Calculated properties

Task: estimate the DFT (PBEsol) result for the Ta_{Y} defect in AlB2-type yttrium diboride in No. 191 (1-in-8 replacement).
Answer: substitution energy -0.75 eV

Q: What does r2SCAN meta-GGA give for PbInHf6 in No. 187?
A: The density is 13.28 g/cm³, the mean distance to the nearest neighbour is 3.126 Å, the lattice constant a is 6.273 Å, the lattice constant c is 5.114 Å, the mean distance from In to its 12 nearest neighbours is 3.136 Å and the mean distance from Pb to its 12 nearest neighbours is 3.138 Å.

Q: What does HSE06 hybrid DFT give for Cd2SeTe in No. 156?
A: The lattice constant a is 8.990 Å and the lattice constant c is 14.68 Å.

Task: estimate the PET-OMat-S (machine-learned potential) result for the (001) surface of BaAs2P in C2/m (13.5 Å film).
Answer: surface energy 0.56 J/m²

Task: estimate the HSE06 hybrid DFT result for the (001) surface of marcasite-type NiSe2 in Pnnm (5.4 Å film).
Answer: density of states within about 0.2 eV of the Fermi level 0.290 states/eV per atom

Q: What does WC give for the (11-20) face of TlYSeTe in No. 187 (10.5 Å thick)?
A: The electron affinity is 2.97 eV.

Task: estimate the WC result for hexagonal cadmium(II) selenide (remark: doubtful: it includes the strain energy of another functional's geometry).
Answer: formation energy -0.56 eV per atom
When it is measured, the formation enthalpy is -34.6 kcal/mol (wurtzite, 298 K).

Task: estimate the r2SCAN meta-GGA result for Sn2SiSe2S2 in Cm (remark: doubtful: the cell and its end members may not have kept one structure).
Answer: energy of mixing from Sn2SiSe4 and Sn2SiS4 in the Cm structure -5.251 meV/atom

Task: estimate the HSE06 hybrid DFT result for the (11-20) face of K5RbAs2 in No. 156 (11.5 Å thick) (remark: doubtful: it includes the strain energy of another functional's geometry).
Answer: surface energy 0.24 J/m²

Q: What does HSE06 hybrid DFT give for Fe5O8 in No. 12?
A: The largest spin moment on one atom is 4.185 μB.

Task: estimate the rVV10+U result for ilmenite-type TiSnO3 in No. 148.
Answer: calculated band gap 1.33 eV
In experiments on it, the band gap is 1.82 eV (powder, diffuse reflectance).

Q: What does DFT (PBEsol) give for the Mn_{Ge} defect in Ti5Ge3 in No. 193 (1-in-12 replacement)?
A: The substitution energy is 2.25 eV.